{"formula": "SrAu2ZnSn intermetallic", "sg": "C2, No. 5", "xc": "PET-OMat-S (machine-learned potential)", "transverse speed of sound in a polycrystal [km/s]": 1.112, "elastic Debye temperature [K]": 129.9}
{"formula": "Hf3ZrRu4 intermetallic", "sg": "C2/m, No. 12", "xc": "PET-OMAD-S (machine-learned potential)", "transverse speed of sound in a polycrystal [km/s]": 2.690, "elastic Debye temperature [K]": 350.4}
{"formula": "ScIn2Ga2N5", "sg": "Imm2", "xc": "DFT (PBEsol)", "transverse speed of sound in a polycrystal [km/s]": 3.197, "elastic Debye temperature [K]": 447.9}
{"formula": "Y2PdMn3Ga4 intermetallic", "sg": "P-4m2, No. 115", "xc": "DFT (PBEsol)", "transverse speed of sound in a polycrystal [km/s]": 2.173, "elastic Debye temperature [K]": 280.2}
{"formula": "Ba2SrCaS4 (barium strontium calcium sulfide)", "sg": "P2/m, No. 10", "xc": "DFT (PBEsol)", "transverse speed of sound in a polycrystal [km/s]": 2.766, "elastic Debye temperature [K]": 301.1}
{"formula": "Cr13CoIr2", "sg": "P4/mmm", "xc": "DFT (PBEsol)", "remark": "doubtful", "transverse speed of sound in a polycrystal [km/s]": 3.568, "elastic Debye temperature [K]": 521.3}
{"formula": "WNbPt2 intermetallic", "sg": "Cmmm, No. 65", "xc": "BEEF-vdW", "transverse speed of sound in a polycrystal [km/s]": 2.702, "elastic Debye temperature [K]": 355.3}
{"formula": "GdSc2ZnN (gadolinium scandium zinc nitride)", "sg": "P4/mmm, No. 123", "xc": "r2SCAN meta-GGA", "transverse speed of sound in a polycrystal [km/s]": 3.344, "elastic Debye temperature [K]": 415.4}
{"formula": "Fe3PdNi12 intermetallic", "sg": "P4/mmm, No. 123", "xc": "DFT (PBEsol)", "transverse speed of sound in a polycrystal [km/s]": 3.320, "elastic Debye temperature [K]": 498.9}
{"formula": "BaAl2TiO6", "sg": "R3", "case": "R3 order with 67% unlike pairs", "xc": "rigid-ion Morse (force field)", "transverse speed of sound in a polycrystal [km/s]": 3.227, "elastic Debye temperature [K]": 448.2}
{"formula": "AuNiF6", "sg": "P3", "xc": "PET-OMat-S (machine-learned potential)", "transverse speed of sound in a polycrystal [km/s]": 1.760, "elastic Debye temperature [K]": 240.8}
{"formula": "MgAu2CoC (magnesium gold cobalt carbide)", "sg": "P4/mmm, No. 123", "case": "fixed MgRh2CoC cell", "xc": "DFT (PBEsol)", "transverse speed of sound in a polycrystal [km/s]": 2.259, "elastic Debye temperature [K]": 331.2}
{"formula": "ZrPtNi3Pd intermetallic", "sg": "Cc, No. 9", "xc": "PET-OMat-S (machine-learned potential)", "transverse speed of sound in a polycrystal [km/s]": 2.713, "elastic Debye temperature [K]": 375.8}
{"formula": "GaB2NP2", "sg": "P3m1, No. 156", "xc": "HSE06 hybrid DFT", "transverse speed of sound in a polycrystal [km/s]": 5.991, "elastic Debye temperature [K]": 865.2}
{"formula": "Cd4ZnS5 (cadmium zinc sulfide)", "sg": "I-4m2, No. 119", "xc": "DFT (PBEsol)", "transverse speed of sound in a polycrystal [km/s]": 2.039, "elastic Debye temperature [K]": 238.4}
{"formula": "Hg2GeSiAs4", "sg": "Aem2", "xc": "PET-OMAD-S (machine-learned potential)", "transverse speed of sound in a polycrystal [km/s]": 1.868, "elastic Debye temperature [K]": 214.2}
{"formula": "In2Sc3AlN6 (indium scandium aluminum nitride)", "sg": "Pm, No. 6", "xc": "DFT (PBEsol)", "transverse speed of sound in a polycrystal [km/s]": 4.623, "elastic Debye temperature [K]": 682.4}
{"formula": "TiCr2AlC2 (titanium chromium aluminum carbide)", "sg": "P63/mmc, No. 194", "xc": "DFT (PBEsol)", "transverse speed of sound in a polycrystal [km/s]": 5.149, "elastic Debye temperature [K]": 770.6}
{"formula": "Zn3HgSe4", "sg": "Fmm2", "case": "Amm2 order", "xc": "SevenNet-0 (machine-learned potential)", "transverse speed of sound in a polycrystal [km/s]": 1.732, "elastic Debye temperature [K]": 197.3}
{"formula": "CuInTe2", "sg": "R3m", "xc": "DFT (PBEsol)", "transverse speed of sound in a polycrystal [km/s]": 1.702, "elastic Debye temperature [K]": 184.1, "experimental value": "CuInTe2 (I-42d): transverse speed of sound 1.853 km/s (polycrystal, 295 K, ultrasonic pulse-echo), Debye temperature 195.1 K (low-temperature limit)"}
{"formula": "YCoC (yttrium cobalt carbide)", "sg": "P42/mmc, No. 131", "xc": "DFT (PBEsol)", "transverse speed of sound in a polycrystal [km/s]": 3.234, "elastic Debye temperature [K]": 440.7}
{"formula": "Co3Pd2 intermetallic", "sg": "P4/mmm, No. 123", "case": "fixed Co3Ni2 cell", "xc": "DFT (PBEsol)", "transverse speed of sound in a polycrystal [km/s]": 3.790, "elastic Debye temperature [K]": 579.2}
{"formula": "monoclinic InTaO4", "xc": "DFT (PBEsol)", "transverse speed of sound in a polycrystal [km/s]": 2.949, "elastic Debye temperature [K]": 428.4}
{"formula": "InPbI3 (indium lead iodide)", "sg": "Cmcm, No. 63", "xc": "DFT (PBEsol)", "transverse speed of sound in a polycrystal [km/s]": 0.875, "elastic Debye temperature [K]": 86.79}
{"formula": "Rh3VAs4", "sg": "Pm", "xc": "r2SCAN meta-GGA", "transverse speed of sound in a polycrystal [km/s]": 2.786, "elastic Debye temperature [K]": 370.4}
{"formula": "Au2Al2SeS3", "sg": "C2, No. 5", "xc": "r2SCAN meta-GGA", "transverse speed of sound in a polycrystal [km/s]": 1.737, "elastic Debye temperature [K]": 206.3}
{"formula": "PbPd6Bi intermetallic", "sg": "Amm2, No. 38", "xc": "MACE-MPA-0 (machine-learned potential)", "transverse speed of sound in a polycrystal [km/s]": 1.784, "elastic Debye temperature [K]": 229.4}
{"formula": "UAs2", "sg": "P4/nmm", "xc": "DFT (PBEsol)", "transverse speed of sound in a polycrystal [km/s]": 2.475, "elastic Debye temperature [K]": 300.9}
{"formula": "K2CdGeSe3S", "sg": "Cmm2, No. 35", "xc": "PET-OMat-S (machine-learned potential)", "transverse speed of sound in a polycrystal [km/s]": 1.597, "elastic Debye temperature [K]": 174.0}
{"formula": "Co3Mo2Al intermetallic", "sg": "P4/mmm, No. 123", "case": "fixed Ti3Mo2Al cell", "xc": "r2SCAN meta-GGA", "transverse speed of sound in a polycrystal [km/s]": 2.710, "elastic Debye temperature [K]": 352.2}
{"formula": "InAlPSb", "sg": "Pmc21", "xc": "DFT (PBEsol)", "transverse speed of sound in a polycrystal [km/s]": 2.537, "elastic Debye temperature [K]": 281.4, "hole mass (harmonic mean over directions) [m_e]": 0.260}
{"formula": "Sr2Ni4Mg3Zn3 intermetallic", "sg": "P2/m, No. 10", "xc": "DFT (PBEsol)", "transverse speed of sound in a polycrystal [km/s]": 2.582, "elastic Debye temperature [K]": 327.5}